At the LDA level, wurtzite ZnTe (P6$_3$mc) (at 6 GPa) shows a calculated energy band gap of 1.58 eV. As measured, ZnTe (P63mc) has a band gap of 2.3 eV (nanostructure, micro-photoluminescence of single nanowires at room temperature).
At the HSE06@PBE level, ordered Mg$_{0.5}$Zn$_{0.5}$O (P$\bar{4}$m2) (-0.8% biaxial strain in the (100) plane) shows a calculated energy band gap of 3.75 eV. In the lab, Mg0.5Zn0.5O (alloy) shows a band gap of 4.5 eV (film).
According to GGA-PBEsol, CdAg$_2$Au (P$\bar{3}$m1) (on the lattice of AuAg2In) has a calculated energy band gap of 0.00 eV.
At the LDA level, Be2SeS (P-4m2) shows a calculated energy band gap of 3.48 eV.
At the GGA-PBEsol level, rock-salt BaS (Fm-3m) (-2.4% biaxial strain in the (110) plane) shows a calculated energy band gap of 1.85 eV. When unstrained BaS (NaCl type, Fm-3m) is measured, the band gap is 3.81 eV (single crystal, 2 K, indirect, X conduction band to Gamma valence band).
According to GGA-PBEsol, Ga$_2$PBi (I$\bar{4}$2d) has a calculated energy band gap of 0.00 eV.
According to HSE, Cu$_2$O (Pn$\bar{3}$m) (+1.5% biaxial strain in the (001) plane) has a calculated energy band gap of 2.01 eV. In experiments on unstrained Cu2O (cuprite, Pn-3m), the band gap is 2.17 eV.
At the HSE06@PBE level, ordered CdTe$_{0.25}$S$_{0.75}$ (Cm) shows a calculated energy band gap of 1.20 eV.
At the GW (G₀W₀@PBEsol) level, LiMgN (F-43m) shows a calculated energy band gap of 3.63 eV. Experimentally, LiMgN (alloy, Fm-3m) has a band gap of 3.2 eV (photoacoustic spectroscopy).
At the GGA-PBEsol level, ZnNaAs (P4/nmm) shows a calculated energy band gap of 0.42 eV.
At the GW (G₀W₀@PBEsol) level, Li$_2$CN$_2$ (I4/mmm) (-1% uniaxial strain along [001]) shows a calculated energy band gap of 5.92 eV.
According to HSE06@PBE, InGaN2 (P3m1) (-1% biaxial strain in the (0001) plane) has a calculated energy band gap of 1.37 eV. In experiments on In0.5Ga0.5N (alloy, wurtzite, P63mc), the band gap is 1.75 eV (film, 295 K, optical absorption).
According to mBJ, ordered Mg$_{0.5}$Zn$_{0.5}$Se (P3m1) has a calculated energy band gap of 3.10 eV.
According to GW (G₀W₀@PBEsol), In2ScN3 (P-3m1) has a calculated energy band gap of 1.90 eV.
At the GW (G₀W₀@PBE) level, B1 CaTe shows a calculated energy band gap of 2.75 eV. As measured, CaTe (Fm-3m) has an optical gap of 4.1 eV.
According to HSE06@PBE, fluorite-type SrCl$_2$ (-4.5% uniaxial strain along [111], other dimensions held) has a calculated energy band gap of 6.81 eV. Experimentally, unstrained SrCl2 (Fm-3m) has a band gap of 7.5 eV (Cl K and L2).
According to GGA-PBE, AlIn$_2$Sb$_3$ (I$\bar{4}$m2) (on the lattice of Ga2AlSb3) has a calculated energy band gap of 0.90 eV.
At the LDA level, ordered In$_{0.25}$Al$_{0.75}$Sb (R3m) shows a calculated energy band gap of 0.80 eV.
According to GGA-PBE, Mo$_2$TiNb (Cmmm) has a calculated energy band gap of 0.00 eV.
According to PBE0@PBE, wurtzite ZnO (P6$_3$mc) has a calculated energy band gap of 3.29 eV. Experiment gives it a band gap of 3.44 eV (0 K, direct).
According to HSE06@PBE, vacancy-ordered double perovskite SnCs$_2$Cl$_6$ (+1% biaxial strain in the (001) plane, other dimensions held) has a calculated energy band gap of 4.05 eV. When unstrained SnCs2Cl6 (vacancy-ordered double perovskite, Fm-3m) is measured, the band gap is 3.9 eV.
According to GGA-PBE, CuAu-ordered In$_{0.5}$Ga$_{0.5}$P has a calculated energy band gap of 0.75 eV. Experimentally, In0.5Ga0.5P (alloy) has a band gap of 1.99 eV (13 K, direct).
According to LAK, calcite-type MgCO$_3$ has a calculated energy band gap of 5.86 eV.
According to LDA, La$_4$P$_3$Te (Pm$\bar{3}$m) has a calculated energy band gap of 0.00 eV.